Relaxed structures from a DFT study of As on Si's site in Si3N4 (P31c)

They can include metastable forms and reference structures, such as a clean host or a free molecule. Learned potentials proposed many of the starting structures, and made any amorphous part.

A periodic cell (AsN48Si35, charge -5), relaxed in r2SCAN with forces of up to 0.22 eV/Å left:
84
Lattice="3.8763 -6.7139 5.6197 -7.7525 0 5.6197 -3.8763 -6.7139 -5.6197" pbc="T T T"
N -3.724 -6.795 -4.137
Si -5.471 -7.009 -3.899
N -2.644 -8.86 -2.642
N -2.582 -4.596 -2.579
N -6.578 -7.078 -2.46
Si -5.514 -6.008 -1.443
N -4.95 -9.358 -1.266
N -8.858 -6.484 -1.288
N -1.024 -6.402 -1.285
N -1.151 -2.622 -1.272
Si -3.491 -8.36 -1.189
N -3.898 -6.669 -1.241
Si -2.571 -5.584 -1.178
N -5.746 -4.276 -1.131
Si -7.898 -7.25 -0.067
Si -6.122 -9.586 -0.012
Si -0.359 -7.374 0.024
Si -5.275 -3.197 0.035
Si -2.291 -2.828 0.04
N -2.555 -8.468 0.157
N -6.285 -6.681 0.153
N -2.67 -4.538 0.215
As -1.201 -10.267 0.78
N -5.548 -9 1.53
N -8.684 -7.086 1.506
N -1.646 -2.243 1.526
Si -10.238 -7.88 1.585
Si -2.599 -7.764 1.647
Si -5.511 -7.233 1.582
N -1.064 -6.945 1.576
Si -3.561 -4.943 1.646
N -5.017 -3.999 1.565
Si 0.251 -11.733 1.672
N -3.913 -6.608 1.693
N 0.005 -4.469 2.449
N -1.338 -12.061 2.451
N -7.737 -4.483 2.498
N -3.905 -11.224 2.566
Si -4.137 -12.936 2.845
Si -2.266 -10.544 2.778
Si -5.208 -10.148 2.827
Si -7.977 -6.182 2.802
Si -0.211 -6.147 2.813
Si -6.188 -3.803 2.797
Si 1.609 -3.836 2.769
Si -9.099 -3.447 2.808
Si -1.308 -3.382 2.776
N -6.505 -11.304 3.019
N -2.8 -8.783 3.02
N 1.339 -6.866 3.028
N -6.331 -6.687 3.012
N -2.62 -4.54 3.037
N -6.566 -2.123 3.003
N 2.349 -4.567 4.003
N -5.078 -9.288 4.347
N -1.037 -6.366 4.35
N -5.557 -4.398 4.302
Si -3.614 -8.378 4.445
Si 2.246 -6.141 4.369
Si -6.458 -12.297 4.472
N -3.902 -6.66 4.486
Si -5.55 -6.138 4.459
Si -2.567 -5.551 4.453
Si -7.432 -1.697 4.454
N -0.013 -8.908 5.347
N -3.815 -2.238 5.256
N -7.727 -9.005 5.416
Si -5.165 -3.261 5.543
Si -0.21 -7.212 5.633
Si -6.177 -9.666 5.651
N -2.671 -8.743 5.844
N -6.395 -6.737 5.826
N 1.422 -6.698 5.807
N -2.655 -4.557 5.849
N -6.446 -2.152 5.771
N -6.304 -11.356 5.86
N -5.029 -4.051 7.046
N -5.482 -9.039 7.142
N -1.096 -6.965 7.126
Si -5.565 -7.313 7.238
Si -2.611 -7.779 7.258
N -3.939 -6.675 7.27
Si -3.599 -4.973 7.284
N -3.876 -6.746 10.037

A periodic cell (AsN48Si35, charge -4, atomic moments summing to 0.5 μB), relaxed in r2SCAN with forces of up to 0.18 eV/Å left:
84
Lattice="3.8763 -6.7139 5.6197 -7.7525 0 5.6197 -3.8763 -6.7139 -5.6197" pbc="T T T"
N -3.73 -6.813 -4.138
Si -5.473 -7.029 -3.901
N -2.639 -8.856 -2.629
N -2.601 -4.581 -2.607
N -6.561 -7.055 -2.469
N -1.659 -11.208 -1.436
Si -5.508 -6.01 -1.432
N -4.971 -9.353 -1.279
N -8.848 -6.479 -1.287
N -1.02 -6.4 -1.286
N -1.158 -2.609 -1.277
Si -3.51 -8.367 -1.191
N -3.887 -6.672 -1.239
Si -2.57 -5.572 -1.193
N -5.757 -4.284 -1.132
Si -7.9 -7.256 -0.059
Si -6.128 -9.585 -0.015
Si -0.3 -7.328 0.02
Si -5.277 -3.209 0.037
Si -2.296 -2.828 0.034
N -6.284 -6.691 0.149
N -2.605 -8.577 0.172
N -2.671 -4.538 0.204
As -1.228 -10.225 0.676
N -5.551 -9.004 1.529
N -8.691 -7.079 1.51
N -1.657 -2.244 1.523
Si 0.253 -11.775 1.634
Si -10.235 -7.89 1.591
Si -2.598 -7.785 1.636
Si -5.508 -7.24 1.577
N -1.056 -6.965 1.559
Si -3.56 -4.953 1.635
N -5.018 -4.01 1.567
N -3.901 -6.626 1.669
N -1.322 -12.028 2.436
N 0.001 -4.461 2.443
N -3.911 -11.227 2.542
N -7.733 -4.477 2.506
Si -4.135 -12.94 2.838
Si -2.284 -10.562 2.776
Si -5.214 -10.147 2.818
Si -7.968 -6.177 2.797
Si -0.218 -6.137 2.803
Si -6.18 -3.8 2.81
Si 1.592 -3.828 2.81
Si -9.094 -3.442 2.807
Si -1.323 -3.383 2.77
N -6.517 -11.296 3.03
N -2.768 -8.797 3.019
N 1.369 -6.792 3.014
N -6.322 -6.685 3.008
N -2.62 -4.553 3.025
N -6.562 -2.118 3.012
N -5.065 -9.291 4.34
N -1.032 -6.37 4.342
N -5.552 -4.401 4.318
Si -3.594 -8.384 4.442
Si -5.529 -6.137 4.447
Si 2.232 -6.13 4.4
Si -2.561 -5.556 4.444
Si -6.442 -12.297 4.47
N -3.889 -6.669 4.472
Si -7.435 -1.689 4.457
N -0.019 -8.915 5.336
N -3.83 -2.247 5.277
N -7.721 -8.988 5.432
Si -6.153 -9.654 5.647
Si -0.216 -7.221 5.63
Si -5.175 -3.276 5.578
N -2.668 -8.752 5.847
N -6.369 -6.731 5.823
N 1.416 -6.707 5.817
N -2.655 -4.559 5.842
N -6.454 -2.158 5.781
N -6.311 -11.346 5.861
N -5.488 -9.027 7.146
N -1.09 -6.973 7.125
N -5.028 -4.07 7.103
Si -5.54 -7.298 7.241
Si -2.601 -7.789 7.26
N -3.918 -6.676 7.266
Si -3.574 -4.981 7.271
N -3.884 -6.721 10.037

A periodic cell (AsN96Si71, charge -5), relaxed in r2SCAN with forces of up to 0.17 eV/Å left:
168
Lattice="0 13.4278 0 11.6288 6.7139 0 -3.8763 6.7139 -11.2395" pbc="T T T"
Si -2.304 10.465 -11.215
Si 7.415 19.474 -11.217
Si 5.471 24.029 -11.213
N 5.307 13.433 -11.064
N -2.566 17.96 -11.071
N 5.168 18.367 -11.078
N 1.445 20.115 -11.052
N -2.396 8.768 -11.009
N 1.22 11.315 -11.03
N -2.513 13.397 -11.029
N 1.219 15.564 -11.021
N 5.073 22.317 -11.035
As 6.552 16.564 -10.484
N 7.896 13.33 -9.756
N 2.718 9.387 -9.704
N -1.634 11.117 -9.71
N 2.787 13.153 -9.748
N -1.149 16.035 -9.737
N 2.193 17.834 -9.695
Si -2.498 18.968 -9.654
N -0.943 19.761 -9.721
N 6.707 19.884 -9.661
N 6.098 24.603 -9.724
Si 1.288 12.32 -9.62
Si -1.668 12.843 -9.622
N -0.031 13.437 -9.6
Si 0.322 15.128 -9.595
Si 8.002 15.109 -9.581
Si 5.162 19.063 -9.585
Si 2.256 19.579 -9.603
Si 4.188 21.889 -9.6
Si 6.146 13.126 -9.522
N 3.842 20.224 -9.548
N 6.419 14.771 -8.775
N 7.744 22.4 -8.756
N 0.02 8.952 -8.743
N 3.847 15.617 -8.689
Si -1.353 9.974 -8.451
Si -2.31 16.315 -8.47
Si 5.495 16.294 -8.461
Si 6.395 23.476 -8.472
Si -0.226 7.261 -8.447
Si 1.57 9.628 -8.435
Si 3.617 13.909 -8.405
Si 2.557 16.692 -8.411
Si 7.523 20.72 -8.431
N -2.578 8.811 -8.213
N 1.196 11.311 -8.221
N -2.468 13.458 -8.218
N 1.216 15.568 -8.2
N -2.627 17.992 -8.235
N 4.953 18.048 -8.211
N 1.422 20.174 -8.212
N 5.12 22.298 -8.212
N 5.039 13.044 -8.073
Si 6.101 14.114 -7.056
N -1.023 7.024 -6.905
N 2.179 9.053 -6.9
N -1.169 10.814 -6.912
N 6.62 10.791 -6.902
N 2.76 13.711 -6.887
N -1.691 15.745 -6.943
N 2.689 17.534 -6.871
N 6.722 20.486 -6.886
Si 2.241 7.317 -6.794
Si 0.297 11.739 -6.797
Si 8.063 11.758 -6.84
N -0.03 13.436 -6.788
N 7.742 13.432 -6.825
Si -1.652 14.014 -6.798
Si 9.052 14.545 -6.818
Si 1.283 14.568 -6.778
Si 4.159 18.462 -6.781
Si 5.187 21.298 -6.794
N 5.868 15.841 -6.742
N 3.863 20.183 -6.747
N 0.007 17.93 -5.98
N 3.876 11.195 -5.917
N 7.726 17.918 -5.898
Si 3.696 12.907 -5.671
Si -1.353 16.903 -5.695
Si -0.223 6.176 -5.634
Si 2.525 10.18 -5.625
Si 5.463 10.57 -5.633
Si 6.339 16.906 -5.567
Si 1.552 17.247 -5.616
Si 9.305 17.244 -5.645
Si 7.508 19.608 -5.615
N 9.009 11.35 -5.462
N 5.321 13.443 -5.465
N 1.417 6.716 -5.404
N 5.084 8.877 -5.402
N 1.231 11.32 -5.413
N 1.181 15.571 -5.392
N 8.953 15.564 -5.419
N 5.092 18.103 -5.372
N 9.159 20.123 -5.412
N -1.174 16.093 -4.204
N -1.029 6.414 -4.103
N 2.709 9.339 -4.104
N 6.074 11.14 -4.098
Si 6.118 12.895 -4.055
N 2.853 13.13 -4.125
N 2.166 17.838 -4.087
N 9.968 17.802 -4.129
N 6.696 19.871 -4.091
Si 2.231 6.147 -3.979
Si 4.192 8.445 -3.978
Si 1.315 12.326 -3.992
Si 9.055 12.31 -4.015
N -0.026 13.431 -3.991
N 7.757 13.452 -4.022
Si 8.061 15.147 -3.992
Si 0.254 15.151 -3.954
N 6.61 16.106 -4.031
Si 5.175 19.065 -3.959
Si 9.976 19.535 -3.986
N 3.854 6.749 -3.949
N 7.75 8.939 -3.185
N 0.001 8.941 -3.134
N 3.879 15.687 -3.122
Si 9.353 9.592 -2.861
Si -0.242 7.256 -2.8
Si 7.55 7.259 -2.812
Si 1.568 9.597 -2.828
Si 6.441 10.002 -2.826
Si 3.655 13.982 -2.845
Si 5.441 16.347 -2.79
Si 2.509 16.703 -2.803
Si 10.284 16.704 -2.821
N 8.926 11.29 -2.661
N 1.402 6.729 -2.599
N 5.12 8.86 -2.593
N 1.212 11.28 -2.622
N 5.307 13.478 -2.636
N 1.273 15.513 -2.62
N 9.009 15.552 -2.61
N 5.072 18.037 -2.583
N 9.104 19.981 -2.599
N 10.118 8.861 -1.639
N 2.696 4.124 -1.294
N 6.712 7.032 -1.291
N 2.206 9.004 -1.313
N 6.64 10.802 -1.28
N 7.731 13.482 -1.258
N 2.868 13.665 -1.331
N 10.591 13.741 -1.278
N 6.039 15.768 -1.26
N 10.486 17.512 -1.29
Si 4.16 5.024 -1.166
N 3.861 6.729 -1.159
Si 2.207 7.268 -1.155
Si 10.023 7.286 -1.249
Si 5.19 7.848 -1.176
Si 0.337 11.712 -1.169
Si 8.127 11.761 -1.181
N 0.035 13.384 -1.211
Si 6.124 14.026 -1.205
Si 1.338 14.537 -1.157
Si 9.062 14.565 -1.171
N 3.928 11.164 -0.35
N 7.75 17.932 -0.315
N 0.018 4.409 -0.222
Si 7.556 6.203 0
Si 2.58 10.121 -0.044
Si 5.503 10.535 -0.002
Si 3.687 12.855 -0.039
Si 6.404 16.903 -0.001

A periodic cell (AsN96Si71, charge -4, atomic moments summing to 0.5 μB), relaxed in r2SCAN:
168
Lattice="0 13.4278 0 11.6288 6.7139 0 -3.8763 6.7139 -11.2395" pbc="T T T"
Si -2.275 10.464 -11.214
Si 3.678 12.901 -11.235
Si 7.468 19.506 -11.211
Si 2.534 23.601 -11.237
Si 5.474 24.019 -11.208
N -2.57 17.954 -11.069
N 5.136 18.244 -11.053
N -2.407 8.767 -11.002
N 1.227 11.301 -11.026
N -2.488 13.394 -11.025
N 5.307 13.417 -11.046
N 1.222 15.555 -11.02
N 1.448 20.104 -11.048
N 5.084 22.307 -11.03
As 6.542 16.6 -10.572
N 7.892 13.3 -9.75
N 2.723 9.366 -9.702
N -1.628 11.11 -9.706
N 2.793 13.137 -9.742
N -1.148 16.025 -9.727
N 2.191 17.823 -9.694
N -0.946 19.753 -9.719
N 6.708 19.86 -9.671
N 6.098 24.594 -9.714
Si 1.295 12.304 -9.614
Si -1.651 12.836 -9.611
N -0.02 13.426 -9.596
Si 0.326 15.12 -9.595
Si 8.006 15.055 -9.612
Si -2.49 18.943 -9.644
Si 5.163 19.034 -9.589
Si 2.26 19.565 -9.603
N 3.856 20.198 -9.564
Si 4.197 21.872 -9.6
Si 6.148 13.097 -9.515
N 6.435 14.797 -8.788
N 0.022 8.937 -8.743
N 3.843 15.607 -8.707
N 7.75 22.386 -8.749
Si -2.303 16.3 -8.45
Si 5.474 16.269 -8.454
Si 6.4 23.462 -8.465
Si -0.217 7.247 -8.447
Si 1.575 9.612 -8.433
Si -1.346 9.963 -8.448
Si 3.617 13.9 -8.405
Si 2.549 16.681 -8.413
Si 7.522 20.706 -8.428
N -2.6 8.817 -8.234
N 1.199 11.295 -8.218
N -2.466 13.446 -8.217
N 1.216 15.556 -8.197
N -2.621 17.978 -8.222
N 4.982 18.027 -8.205
N 1.43 20.161 -8.212
N 5.127 22.28 -8.211
N 5.058 13.06 -8.076
Si 6.108 14.106 -7.041
N -1.025 7.017 -6.909
N 2.183 9.038 -6.898
N -1.167 10.8 -6.908
N 6.625 10.782 -6.898
N 2.77 13.705 -6.885
N -1.689 15.731 -6.915
N 2.696 17.524 -6.875
N 6.724 20.469 -6.885
Si 2.245 7.303 -6.791
Si 0.302 11.724 -6.794
Si 8.069 11.744 -6.827
N -0.026 13.422 -6.787
N 7.747 13.424 -6.826
Si -1.648 13.999 -6.793
Si 9.052 14.545 -6.826
Si 1.286 14.553 -6.78
Si 4.169 18.449 -6.778
N 3.868 20.167 -6.754
Si 5.19 21.284 -6.79
N 5.861 15.829 -6.74
N 3.879 11.187 -5.92
N -0.001 17.911 -5.95
N 7.728 17.907 -5.901
Si 3.702 12.896 -5.667
Si -0.228 6.167 -5.631
Si 2.53 10.168 -5.625
Si 5.464 10.559 -5.633
Si -1.356 16.876 -5.65
Si 6.342 16.895 -5.565
Si 1.557 17.243 -5.616
Si 9.307 17.239 -5.639
Si 7.513 19.595 -5.611
N 5.327 13.433 -5.464
N 1.417 6.7 -5.405
N 5.086 8.866 -5.401
N 1.236 11.308 -5.41
N 9.007 11.331 -5.439
N 1.186 15.563 -5.395
N 8.955 15.557 -5.421
N 5.098 18.093 -5.367
N 9.165 20.109 -5.408
N -1.168 2.634 -4.137
N -1.028 6.41 -4.097
N 2.712 9.333 -4.099
N 6.074 11.131 -4.098
Si 6.123 12.885 -4.051
N 2.862 13.121 -4.12
N 2.175 17.828 -4.085
N 9.961 17.802 -4.116
N 6.709 19.861 -4.082
Si 2.236 6.137 -3.979
Si 4.193 8.435 -3.977
Si 1.327 12.312 -3.991
Si 9.059 12.305 -4.002
N -0.009 13.421 -3.991
N 7.76 13.443 -4.011
Si 0.285 15.133 -3.964
Si 8.067 15.138 -3.99
N 6.614 16.094 -4.031
Si 5.182 19.056 -3.956
Si 9.99 19.536 -3.986
N 3.859 6.739 -3.95
N 7.752 8.947 -3.175
N 0.005 8.938 -3.123
N 3.881 15.675 -3.116
Si -0.235 7.251 -2.798
Si 7.553 7.267 -2.812
Si 1.573 9.595 -2.822
Si 9.343 9.597 -2.807
Si 6.431 9.998 -2.824
Si 3.667 13.97 -2.841
Si 5.448 16.333 -2.788
Si 2.517 16.697 -2.804
Si 10.287 16.699 -2.814
N 1.408 6.72 -2.595
N 5.125 8.847 -2.593
N 1.214 11.279 -2.615
N 8.941 11.292 -2.638
N 5.316 13.467 -2.63
N 1.265 15.517 -2.606
N 9.015 15.539 -2.606
N 5.079 18.024 -2.582
N 9.143 20.052 -2.604
N 9.99 8.932 -1.442
N 2.705 4.116 -1.292
N 6.724 7.024 -1.288
N 2.212 8.996 -1.309
N 6.628 10.802 -1.284
N 2.872 13.662 -1.325
N 10.602 13.725 -1.269
N 6.049 15.754 -1.26
N 10.483 17.518 -1.286
Si 4.174 5.014 -1.165
N 3.873 6.718 -1.158
Si 2.226 7.264 -1.161
Si 10.012 7.292 -1.213
Si 5.199 7.839 -1.174
Si 0.335 11.717 -1.167
Si 8.116 11.745 -1.173
N 0.028 13.403 -1.207
N 7.747 13.463 -1.228
Si 6.132 14.013 -1.198
Si 1.352 14.531 -1.157
Si 9.072 14.558 -1.166
N 3.923 11.154 -0.345
N 7.754 17.92 -0.314
N 0.032 4.417 -0.197
Si 2.577 10.112 -0.036
Si 5.499 10.527 -0.001
Si 3.69 12.844 -0.034

A periodic cell (AsN48Si35, charge -4, atomic moments summing to 0.6 μB), relaxed in r2SCAN with forces of up to 0.38 eV/Å left:
84
Lattice="3.8763 -6.7139 5.6197 -7.7525 0 5.6197 -3.8763 -6.7139 -5.6197" pbc="T T T"
N -3.911 -6.698 -3.985
N -2.849 -8.846 -2.639
N -6.41 -6.675 -2.56
N -2.63 -4.607 -2.581
N -1.61 -11.225 -1.393
N -5.053 -9.314 -1.245
N -3.943 -6.647 -1.194
N -8.802 -6.43 -1.228
N -1.042 -6.334 -1.208
Si -5.56 -6.077 -1.167
Si -2.603 -5.568 -1.155
N -5.689 -4.359 -1.181
N -1.159 -2.662 -1.234
Si -3.555 -8.379 -1.105
Si -6.16 -9.589 0.036
Si -7.984 -7.241 0.038
Si -5.254 -3.257 0.035
Si -2.322 -2.869 0.037
Si -0.279 -7.236 0.08
N -2.619 -8.611 0.195
N -6.347 -6.702 0.249
N -2.695 -4.551 0.244
N -5.501 -8.978 1.516
N -8.851 -6.963 1.521
Si -10.377 -7.817 1.647
Si -2.562 -7.833 1.62
Si -5.471 -7.249 1.645
N -1.038 -6.969 1.603
N -5.031 -4.051 1.577
N -1.717 -2.289 1.566
Si 0.204 -11.669 1.655
N -1.209 -10.901 1.722
N -3.874 -6.646 1.714
Si -3.559 -4.977 1.684
Si -1.667 -0.523 1.676
N -7.756 -4.51 2.532
N 0.016 -4.478 2.526
N -3.961 -11.106 2.575
Si -4.179 -12.781 2.844
Si -2.342 -10.499 2.804
Si -6.199 -3.842 2.832
Si -9.112 -3.478 2.844
Si -1.296 -3.408 2.84
Si -5.412 -10.081 2.915
Si -7.992 -6.241 2.865
Si -0.207 -6.155 2.86
Si 1.623 -3.805 2.895
N -6.414 -11.561 2.973
N -6.276 -6.606 3.037
N -6.567 -2.15 3.048
N -2.666 -8.791 3.058
N 1.364 -6.832 3.084
N -2.617 -4.559 3.058
As -7.71 -9.053 3.474
N -1.037 -6.383 4.389
N -5.553 -4.37 4.361
Si -6.478 -12.348 4.503
N -4.945 -9.37 4.464
Si -3.54 -8.401 4.475
N -3.876 -6.688 4.506
Si -5.507 -6.105 4.511
Si 2.231 -6.12 4.452
Si -2.559 -5.565 4.472
Si -7.456 -1.727 4.479
N -0.02 -8.943 5.334
N -7.584 -8.813 5.3
N -3.87 -2.219 5.369
Si -5.221 -3.259 5.645
Si -6.158 -9.63 5.686
Si -0.235 -7.252 5.657
N -6.508 -2.12 5.847
N -6.542 -11.302 5.863
N -2.615 -8.783 5.877
N 1.399 -6.753 5.852
N -6.349 -6.628 5.911
N -2.687 -4.564 5.86
N -5.051 -4.12 7.122
N -5.558 -9.047 7.21
N -1.046 -7.011 7.186
Si -2.573 -7.823 7.3
Si -5.555 -7.309 7.296
N -3.921 -6.747 7.283
Si -3.598 -5.055 7.276
N -3.898 -6.774 10.112

A periodic cell (AsN96Si71, charge -4, atomic moments summing to 0.6 μB), relaxed in r2SCAN:
168
Lattice="0 13.4278 0 11.6288 6.7139 0 -3.8763 6.7139 -11.2395" pbc="T T T"
Si -2.275 10.511 -11.199
Si 7.5 19.62 -11.182
Si 2.525 23.59 -11.235
Si 5.446 23.967 -11.238
N -2.63 8.828 -11.023
N 1.274 11.342 -11.001
N 5.306 13.377 -11.04
N -2.456 13.531 -10.964
N 1.211 15.565 -11.016
N -2.623 18 -11.023
N 5.112 18.184 -11.049
N 1.427 20.126 -11.024
N 5.058 22.284 -11.016
N 2.717 9.357 -9.696
N -1.684 11.132 -9.671
N 2.857 13.133 -9.703
N -1.148 16.06 -9.703
N 2.165 17.835 -9.693
N -1.013 19.813 -9.705
N 6.728 19.857 -9.652
N 6.068 24.549 -9.71
Si 1.33 12.323 -9.586
Si -1.639 12.871 -9.593
Si 6.135 12.884 -9.612
N 0.005 13.436 -9.577
N 7.775 13.412 -9.609
Si 0.319 15.136 -9.595
Si 7.999 15.165 -9.621
N 6.588 15.932 -9.557
Si -2.56 19.02 -9.615
Si 5.191 18.988 -9.646
Si 2.261 19.573 -9.602
Si 4.181 21.846 -9.586
N 3.865 20.174 -9.538
N 0.009 8.961 -8.743
N 3.865 15.671 -8.713
N 7.75 22.389 -8.726
Si 5.477 16.328 -8.461
Si -0.232 7.271 -8.438
Si 1.571 9.617 -8.43
Si -1.359 9.98 -8.425
Si 3.667 13.993 -8.429
Si -2.305 16.323 -8.438
Si 2.534 16.706 -8.43
Si 7.533 20.699 -8.408
Si 6.396 23.427 -8.434
N -2.591 8.801 -8.231
N 1.208 11.303 -8.202
N 5.283 13.412 -8.2
N -2.452 13.458 -8.19
N 1.238 15.55 -8.209
N -2.668 18.007 -8.224
N 5.066 18.02 -8.206
N 1.412 20.168 -8.216
N 5.118 22.274 -8.202
N -1.036 7.02 -6.908
N 2.186 9.033 -6.902
N -1.165 10.799 -6.888
N 6.586 10.817 -6.901
N 2.835 13.723 -6.905
N -1.686 15.747 -6.914
N 2.702 17.538 -6.904
N 6.724 20.467 -6.875
Si 2.236 7.297 -6.796
Si 0.303 11.726 -6.781
Si 8.056 11.742 -6.811
N -0.003 13.43 -6.78
N 7.732 13.437 -6.804
Si -1.634 14.011 -6.772
Si 6.097 14.03 -6.794
Si 1.317 14.556 -6.79
Si 9.053 14.554 -6.81
N 5.966 15.748 -6.826
Si 4.188 18.444 -6.797
N 3.866 20.153 -6.764
Si 5.186 21.272 -6.783
N 3.865 11.187 -5.949
N 0.003 17.92 -5.913
N 7.73 17.895 -5.919
Si -0.243 6.183 -5.615
Si 2.523 10.152 -5.621
Si 5.443 10.556 -5.619
Si 3.638 12.874 -5.622
Si -1.353 16.876 -5.635
Si 6.361 16.863 -5.598
Si 9.303 17.231 -5.625
Si 1.582 17.254 -5.615
Si 7.517 19.584 -5.611
N 1.405 6.724 -5.404
N 5.082 8.868 -5.405
N 1.238 11.298 -5.405
N 8.994 11.328 -5.442
N 5.276 13.393 -5.413
N 1.194 15.563 -5.412
N 8.921 15.555 -5.415
N 5.113 18.055 -5.396
N 9.168 20.091 -5.404
N -1.187 15.997 -4.168
N -1.113 6.481 -4.14
N 2.722 9.336 -4.093
N 6.035 11.123 -4.084
N 2.83 13.104 -4.097
N 6.561 16.067 -4.056
N 9.948 17.77 -4.103
N 2.273 17.864 -4.148
N 6.716 19.844 -4.09
Si 2.275 6.16 -4.002
N 3.895 6.743 -3.978
Si 4.208 8.437 -3.967
Si 1.302 12.285 -3.972
Si 9.007 12.311 -4.003
Si 6.074 12.863 -3.968
N -0.041 13.368 -4.002
N 7.699 13.443 -4.011
Si 0.275 15.068 -3.996
Si 8.028 15.134 -3.977
Si 5.192 19.033 -3.971
Si 9.965 19.503 -3.968
N 7.762 8.927 -3.156
N -0.004 8.887 -3.117
N 3.796 15.738 -3.101
Si -0.228 7.156 -2.78
Si 7.553 7.252 -2.807
Si 1.558 9.556 -2.815
Si 9.367 9.598 -2.774
Si 6.459 9.998 -2.808
Si 3.562 14.055 -2.812
Si 5.377 16.335 -2.798
Si 10.283 16.646 -2.816
N 8.788 11.278 -2.677
N 1.348 15.276 -2.684
Si 2.312 16.775 -2.729
N 1.497 6.814 -2.612
N 5.138 8.845 -2.589
N 1.192 11.248 -2.604
N 5.235 13.5 -2.611
N 8.973 15.535 -2.598
N 5.108 18.041 -2.579
N 9.121 19.999 -2.581
As 0.04 4.382 -2.206
N 10.017 8.912 -1.439
N 6.725 7.021 -1.274
N 2.212 9.041 -1.279
N 6.582 10.811 -1.273
N 2.84 13.698 -1.255
N 6.018 15.764 -1.263
N 10.476 17.465 -1.278
N 2.826 4.032 -1.181
Si 4.214 5.014 -1.151
Si 9.998 7.305 -1.21
Si 5.206 7.846 -1.171
Si 0.308 11.685 -1.168
N -0.01 13.354 -1.155
N 7.707 13.461 -1.227
N 10.597 13.796 -1.23
Si 6.096 14.025 -1.192
Si 9.036 14.545 -1.165
N 3.891 6.721 -1.147
Si 2.262 7.312 -1.136
Si 8.093 11.724 -1.131
Si 1.285 14.496 -1.149
N 0.186 4.623 -0.374
N 3.89 11.185 -0.303
N 7.751 17.903 -0.31
Si 7.546 6.169 -0.002
Si 2.542 10.157 -0.002
Si 5.467 10.539 0.001
Si 3.669 12.871 -0.001

A periodic cell (AsN48Si35, charge -3), relaxed in r2SCAN with forces of up to 0.29 eV/Å left:
84
Lattice="3.8763 -6.7139 5.6197 -7.7525 0 5.6197 -3.8763 -6.7139 -5.6197" pbc="T T T"
N -3.886 -6.688 -3.999
N -2.921 -8.854 -2.668
N -6.383 -6.688 -2.556
N -2.602 -4.601 -2.58
N -1.484 -11.104 -1.507
N -5.071 -9.314 -1.226
N -3.933 -6.648 -1.198
N -8.767 -6.43 -1.217
N -1.044 -6.357 -1.224
Si -5.549 -6.086 -1.155
Si -2.6 -5.57 -1.157
N -5.657 -4.363 -1.189
N -1.156 -2.636 -1.24
Si -3.577 -8.379 -1.108
Si -6.183 -9.6 0.047
Si -5.241 -3.244 0.023
Si -2.319 -2.869 0.03
Si -7.969 -7.261 0.053
Si -0.284 -7.197 0.103
N -2.657 -8.635 0.2
N -2.693 -4.554 0.242
N -6.337 -6.722 0.263
N -5.603 -9.023 1.589
Si -10.369 -7.818 1.644
Si -2.581 -7.837 1.616
N -8.805 -7.028 1.574
N -1.075 -6.934 1.608
N -5.032 -4.043 1.565
N -1.73 -2.268 1.554
Si 0.243 -11.668 1.656
N -1.177 -10.907 1.688
Si -5.511 -7.282 1.684
N -3.911 -6.663 1.726
Si -3.574 -4.988 1.677
Si -1.648 -0.499 1.663
N -7.746 -4.477 2.516
N -0.031 -4.476 2.53
N -3.889 -11.141 2.554
Si -4.148 -12.814 2.843
Si -2.285 -10.505 2.797
Si -6.188 -3.807 2.82
Si 1.53 -3.79 2.784
Si -9.105 -3.445 2.837
Si -1.339 -3.38 2.846
N -6.35 -11.577 2.94
Si -5.289 -10.161 2.891
Si -8.004 -6.165 2.858
Si -0.236 -6.151 2.866
N -2.661 -8.804 3.049
N -6.556 -2.125 3.047
N -6.358 -6.703 3.082
N 1.388 -6.723 3.084
N -2.642 -4.553 3.054
As -7.964 -9.489 3.835
N -5.567 -4.382 4.34
N -4.971 -9.352 4.415
N -1.049 -6.378 4.389
Si 2.284 -6.051 4.45
Si -6.42 -12.338 4.5
Si -3.539 -8.401 4.463
N -3.896 -6.695 4.495
Si -5.532 -6.121 4.504
Si -2.581 -5.566 4.462
Si -7.453 -1.7 4.472
N -0.006 -8.923 5.316
N -3.874 -2.226 5.338
N -7.634 -8.807 5.474
Si -0.216 -7.232 5.645
Si -5.222 -3.257 5.612
Si -6.161 -9.619 5.665
N 1.416 -6.675 5.833
N -2.696 -4.57 5.848
N -6.503 -2.109 5.835
N -6.494 -11.306 5.872
N -2.618 -8.783 5.867
N -6.36 -6.613 5.923
N -5.054 -4.102 7.106
N -5.534 -9.021 7.2
N -1.021 -7.022 7.18
Si -2.563 -7.813 7.286
Si -5.545 -7.287 7.3
N -3.911 -6.732 7.279
Si -3.584 -5.048 7.264
N -3.872 -6.731 10.104
